First-principles data

DFT-r2SCAN predicts that Mo3Cr2C2N3 (I4mm) (remark: doubtful) has a volume of 9.9 Å³/atom.
BEEF-vdW predicts that HfPdCu (I4mm) has a formation energy of -0.51 eV/atom.
DFT-r2SCAN predicts that MgYRh2Sn2 (P-3m1) has a volume of 20.1 Å³/atom.
DFT-PBEsol gives AgCdSbSe2 (P21/m) a volume of 23.7 Å³/atom.
In the lab, Sc3In (P63/mmc) shows a volume of 23.13 Å³/atom (diffraction). DFT (LDA) gives L12 Sc3In a volume of 21.2 Å³/atom.
MS-B86bl gives MgMnSe2 (P4/mmm) (at 10 GPa) (remark: not the ground state) a volume of 18.2 Å³/atom.
DFT-HSE06 gives Li8TeSe3O16 (P2) a calculated smallest direct gap of 4.314 eV and a median energy of the optical transitions of 11.92 eV.
AM05 predicts that FeAlGe (I4mm) has a density of states within about 0.2 eV of the Fermi level of 0.315 states/eV per atom, a mean Fermi velocity of 3.864 10⁵ m/s, a spin polarisation near the Fermi level of 41.57 % and a largest spin moment on one atom of 1.104 μB.